[MS2] tetragonal HfZr2Nb2N5 (I4mm): volume per atom = 11 Å³/atom
[EAM (force field)] orthorhombic FePtNi6 (Pmm2): volume per atom = 11 Å³/atom
[MACE-MPA-0 (machine-learned potential)] tetragonal MnSe (I-4m2), -2% equibiaxial strain in (110) (remark: doubtful): volume per atom = 26 Å³/atom; vs experiment: unstrained MnSe (P63mc): volume = 24.70 Å³/atom (diffraction)
[SevenNet-l3i5 (machine-learned potential)] cubic YP (Fm-3m): volume per atom = 23 Å³/atom; vs experiment: volume = 22.69 Å³/atom (diffraction)